DFT results

Q: What does DFT (r2SCAN) give for ordered Mg0.6Hg0.4Se in R3m, No. 160?
A: The density is 5.234 g/cm³, the mean distance to the nearest neighbour is 2.602 Å, the lattice constant a is 4.277 Å, the lattice constant c is 52.21 Å and the mean distance from the Mg site to its 4 nearest neighbours is 2.588 Å.

Task: estimate the DFT (r2SCAN) result for ordered Ag2Sn0.5Si0.5S3 in Cm, No. 8.
Answer: density 4.687 g/cm³, mean distance to the nearest neighbour 2.329 Å, lattice constant a 7.118 Å, lattice constant b 11.88 Å, lattice constant c 7.147 Å and β of the conventional cell 115.4 °

Experimentally, BaZrO3 (Pm-3m) has a density of 6.26 g/cm³ (cubic, theoretical (X-ray) density) and a = 4.185 Å (cubic).
Q: What does DFT (PBEsol) give for cubic perovskite barium zirconate?
A: The density is 6.285 g/cm³, the mean distance to the nearest neighbour is 2.264 Å, the lattice constant a is 4.181 Å and the mean distance from the Zr site to its 6 nearest neighbours is 2.090 Å.

Q: What does DFT (r2SCAN) give for Mg3STe2 in Imm2, No. 44?
A: The density is 3.377 g/cm³, the mean distance to the nearest neighbour is 2.573 Å, the lattice constant a is 4.374 Å, the lattice constant b is 13.18 Å, the lattice constant c is 6.146 Å and the mean distance from the Mg site to its 4 nearest neighbours is 2.684 Å.

Task: estimate the DFT (r2SCAN) result for Hf2CBi in P6_3/mmc, No. 194.
Answer: density 13.23 g/cm³, mean distance to the nearest neighbour 2.501 Å, lattice constant a 3.443 Å, lattice constant c 14.14 Å and mean distance from the Bi site to its 6 nearest neighbours 3.093 Å

Task: estimate the DFT (PBEsol) result for GdHfN2 in R-3m, No. 166.
Answer: density 11.77 g/cm³, mean distance to the nearest neighbour 2.297 Å, lattice constant a 3.281 Å, lattice constant c 16.50 Å and mean distance from the Gd site to its 6 nearest neighbours 2.440 Å

Task: estimate the DFT (r2SCAN) result for Ti8CuPdZn2 in I4/mmm.
Answer: density 5.968 g/cm³, mean distance to the nearest neighbour 2.741 Å, lattice constant a 4.205 Å, lattice constant c 21.52 Å and mean distance from the Cu site to its 12 nearest neighbours 2.815 Å

Q: What does DFT (PBEsol) give for Cs2AgCuTe2 in P-6m2, No. 187?
A: The density is 5.567 g/cm³, the mean distance to the nearest neighbour is 3.062 Å, the lattice constant a is 4.618 Å, the lattice constant c is 11.18 Å and the mean distance from the Cs site to its 12 nearest neighbours is 3.863 Å.

Experimentally, HfO2 (phase not stated) has a density of 10 g/cm³.
Task: estimate the DFT (r2SCAN) result for anatase HfO2 in I41/amd.
Answer: density 8.430 g/cm³, mean distance to the nearest neighbour 2.051 Å, lattice constant a 3.979 Å, lattice constant c 10.47 Å and shortest distance from Hf to another atom 2.051 Å

Task: estimate the rev-vdW-DF2 result for WSn3S2Se6 in P2/m, No. 10.
Answer: density 6.107 g/cm³, mean distance to the nearest neighbour 2.592 Å, lattice constant a 5.867 Å, lattice constant b 3.703 Å, lattice constant c 13.49 Å and β of the conventional cell 90.61 °

Q: What does DFT (r2SCAN) give for SbAl3N2P2 in P3m1?
A: The density is 3.896 g/cm³, the mean distance to the nearest neighbour is 2.064 Å, the lattice constant a is 3.233 Å, the lattice constant c is 13.78 Å and the mean distance from the Sb site to its 4 nearest neighbours is 2.895 Å.

Q: What does DFT (PBEsol) give for NbIr2Fe in Cmcm, No. 63?
A: The density is 16.07 g/cm³, the mean distance to the nearest neighbour is 2.637 Å, the lattice constant a is 5.423 Å, the lattice constant b is 9.368 Å, the lattice constant c is 4.340 Å and the mean distance from the Fe site to its 12 nearest neighbours is 2.681 Å.

Task: estimate the DFT (r2SCAN) result for PbGe9 in I-4m2, No. 119.
Answer: density 5.840 g/cm³, mean distance to the nearest neighbour 2.496 Å, lattice constant a 4.097 Å, lattice constant c 29.17 Å and mean distance from the Pb site to its 4 nearest neighbours 2.666 Å

Task: estimate the DFT (PBEsol) result for Ru5Pd2Si2Ge2 in P3m1, No. 156.
Answer: density 9.744 g/cm³, mean distance to the nearest neighbour 2.492 Å, lattice constant a 4.118 Å, lattice constant c 10.67 Å and mean distance from the Pd site to its first shell of neighbours 2.756 Å

Task: estimate the DFT (r2SCAN) result for Hf2ZnAl in P4/mmm, No. 123.
Answer: density 10.30 g/cm³, mean distance to the nearest neighbour 2.908 Å, lattice constant a 3.008 Å, lattice constant c 8.006 Å and shortest distance from Zn to another atom 2.895 Å

Task: estimate the DFT (r2SCAN) result for Zr3TaIn2C2 in P3m1, No. 156.
Answer: density 8.359 g/cm³, mean distance to the nearest neighbour 2.473 Å, lattice constant a 3.309 Å, lattice constant c 14.84 Å and mean distance from the Ta site to its 3 nearest neighbours 2.208 Å

Q: What does DFT (r2SCAN) give for Cu6Si2O7 in P2/c, No. 13?
A: The density is 5.314 g/cm³, the mean distance to the nearest neighbour is 1.768 Å, the lattice constant a is 7.499 Å, the lattice constant b is 5.188 Å, the lattice constant c is 9.437 Å and the β of the conventional cell is 110.7 °.

Measurements on Sb (Fm-3m) find a = 4.61 Å (diffraction). Measurements on Sb (R-3m) find a density of 6.691 g/cm³ (at STP).
Q: What does DFT (r2SCAN) give for antimony (Sb) in Fm-3m, No. 225?
A: The density is 7.444 g/cm³, the mean distance to the nearest neighbour is 3.374 Å, the lattice constant a is 4.772 Å and the mean distance from the Sb site to its 12 nearest neighbours is 3.374 Å.

Task: estimate the HSE06+D3 result for C4H8N2S3 in P2_1, No. 4 (at 3 GPa).
Answer: density 1.805 g/cm³, mean distance to the nearest neighbour 1.204 Å and mean distance from the S site to its first shell of neighbours 1.658 Å

Task: estimate the DFT (PBEsol) result for Li2HgSiSSe3 in Cm, No. 8.
Answer: density 4.638 g/cm³, mean distance to the nearest neighbour 2.320 Å, lattice constant a 7.963 Å, lattice constant b 8.065 Å, lattice constant c 6.918 Å and β of the conventional cell 124.5 °

Task: estimate the DFT (r2SCAN) result for Cs2PdSe2 in Immm, No. 71.
Answer: density 5.375 g/cm³, mean distance to the nearest neighbour 2.978 Å, lattice constant a 3.862 Å, lattice constant b 7.900 Å, lattice constant c 10.74 Å and mean distance from the Cs site to its 17 nearest neighbours 4.042 Å

Q: What does DFT (r2SCAN) give for Pb3SnS4 in Cmmm, No. 65?
A: The density is 6.891 g/cm³, the mean distance to the nearest neighbour is 2.952 Å, the lattice constant a is 8.398 Å, the lattice constant b is 11.87 Å, the lattice constant c is 4.198 Å and the mean distance from the S site to its 6 nearest neighbours is 2.969 Å.

Task: estimate the DFT (r2SCAN) result for Au12Bi3Sb in Fmm2.
Answer: density 15.50 g/cm³, mean distance to the nearest neighbour 2.865 Å, lattice constant a 9.102 Å, lattice constant b 11.77 Å, lattice constant c 12.45 Å and mean distance from the Bi site to its 12 nearest neighbours 3.211 Å

Task: estimate the r²SCAN+D3(BJ) result for Hf3PtTe8 in P-3m1, No. 164.
Answer: density 8.268 g/cm³, mean distance to the nearest neighbour 2.829 Å, lattice constant a 3.980 Å, lattice constant c 25.64 Å and mean distance from the Te site to its 3 nearest neighbours 2.830 Å